{"compound": "In3Ga2P3As2", "space_group": "Cm", "method": "PBEsol", "V/N [Å³/atom]": 25}
{"compound": "TiSn2GeO8", "space_group": "P-1", "method": "HSEsol", "remark": "doubtful: it includes the strain energy of another functional's geometry", "ΔE_mix vs. C2/m Sn3GeO8 and C2/m Ti3GeO8 [meV/atom]": 12.61}
{"compound": "ScAgP2S6", "space_group": "P-31c", "experiment": "a = 6.174, c = 12.897 Å (diffraction)", "method": "r²SCAN+D3(BJ)", "a-axis length [Å]": 6.152, "lattice parameter c [Å]": 12.83, "volumetric mass density [g/cm3]": 3.216, "average distance from each atom to its closest neighbor [Å]": 2.154, "average interlayer distance d [Å]": 6.414}
{"compound": "HfZrAu4", "space_group": "C2/m", "method": "PBE", "remark": "doubtful: it includes the strain energy of another functional's geometry", "E_form [eV/atom]": -0.6}
{"compound": "GaAl3B2N6", "space_group": "Cm", "method": "PET-OMAD-S+D3(BJ) (machine-learned potential)", "E_form [eV/atom]": -1.1}
{"compound": "KLaTi2O6", "space_group": "I-42m", "method": "PBE", "calculated band gap [eV]": 1.9}
{"compound": "SnSeS", "space_group": "Imma", "system": "(110) surface, 10.6 Å film", "method": "PBE", "remark": "doubtful: it includes the strain energy of another functional's geometry", "γ_surf [J m⁻²]": 0.2}
{"compound": "arsenic(III) telluride", "space_group": "C2/m", "system": "neutral tellurium vacancy defect (site 1 of 3), 30-site supercell, μ_As at the As-rich limit", "method": "PET-OMat-S+D3(BJ) (machine-learned potential)", "defect formation enthalpy ΔHf [eV]": 1.4}